Computed values

| compound | symmetry | case | theory | remark | result | measured |
|---|---|---|---|---|---|---|
| PtRuAgAl | F-43m, #216 | - | GGA-PBEsol | - | density of states within about 0.2 eV of the Fermi energy 0.932 states/eV per atom; ⟨v_F⟩ 3.330 10⁵ m/s; Hill shear modulus 55.72 GPa; E_VRH 153.4 GPa; Poisson's ratio (Hill) 0.376; longitudinal wave velocity of the polycrystalline aggregate 4.785 km s⁻¹ | - |
| B2 RhAl | Pm-3m | on the lattice of RhGa | r2SCAN+SOC | - | density of states within about 0.2 eV of the Fermi energy 0.285 states/eV per atom; ⟨v_F⟩ 5.564 10⁵ m/s | - |
| CaPt5 | P6/mmm, #191 | - | GGA-PBEsol | - | density of states within about 0.2 eV of the Fermi energy 0.573 states/eV per atom; polarization-averaged intraband plasma energy 5.031 eV; ω_p (basal plane) 4.655 eV; Drude plasma energy ħω_p along the c axis 5.710 eV; ρ × λ (directional average) 11.78 10⁻¹⁶ Ω m²; product of resistivity and electron mean free path in the ab plane 14.44 10⁻¹⁶ Ω m² | - |
| L12 TiPd3 | - | - | GGA-PBE | doubtful | density of states within about 0.2 eV of the Fermi energy 0.358 states/eV per atom | - |
| bcc Mo | - | - | PW91 | - | density of states within about 0.2 eV of the Fermi energy 0.622 states/eV per atom; ⟨v_F⟩ 8.071 10⁵ m/s; polarization-averaged intraband plasma energy 8.908 eV; ρ × λ (directional average) 5.771 10⁻¹⁶ Ω m² | plasma energy 7.46 eV (by Drude fit to optical constants); Mo (Im-3m): product of resistivity and mean free path 6.2 10⁻¹⁶ Ω m² (film, 295 K, by Fuchs' model, Fuchs-Sondheimer fit of resistivity against thickness) |
| D022 TaNi3 | I4/mmm, #139 | - | GGA-PBE | - | density of states within about 0.2 eV of the Fermi energy 0.389 states/eV per atom; ⟨v_F⟩ 4.252 10⁵ m/s | - |
| hcp Cd | P6_3/mmc, #194 | under +4.5% shear between [0001] and [11-20] | GGA-PBE | - | density of states within about 0.2 eV of the Fermi energy 0.306 states/eV per atom; ⟨v_F⟩ 12.11 10⁵ m/s; elastic strain energy 0.514 meV per atom; shearing stress (τ) 0.310 GPa | - |
| BaAl4 | I4/mmm, #139 | - | GGA-PBEsol | - | density of states within about 0.2 eV of the Fermi energy 0.268 states/eV per atom; polarization-averaged intraband plasma energy 3.846 eV; ω_p (basal plane) 4.374 eV; Drude plasma energy ħω_p along the c axis 2.472 eV; ρ × λ (directional average) 25.13 10⁻¹⁶ Ω m²; product of resistivity and electron mean free path in the ab plane 19.96 10⁻¹⁶ Ω m² | - |
| CsCl-type LiAg | - | - | r²SCAN | - | density of states within about 0.2 eV of the Fermi energy 0.272 states/eV per atom; polarization-averaged intraband plasma energy 7.709 eV; ρ × λ (directional average) 9.876 10⁻¹⁶ Ω m² | - |
| NaCl-type LaTe | - | pressure: 1.5 GPa | r²SCAN | - | density of states within about 0.2 eV of the Fermi energy 0.658 states/eV per atom; ⟨v_F⟩ 6.830 10⁵ m/s; polarization-averaged intraband plasma energy 5.069 eV; ρ × λ (directional average) 13.96 10⁻¹⁶ Ω m² | - |
| fluorite-type LaH2 | - | - | DFT-LDA | - | density of states within about 0.2 eV of the Fermi energy 0.315 states/eV per atom; ⟨v_F⟩ 5.118 10⁵ m/s | - |
| Ga-I | - | uniaxial strain ε = +0.5% along [100] | GGA-PBE | - | density of states within about 0.2 eV of the Fermi energy 0.221 states/eV per atom; ⟨v_F⟩ 7.890 10⁵ m/s; elastic strain energy 0.104 meV per atom; uniaxial normal stress (compression negative) 0.350 GPa | - |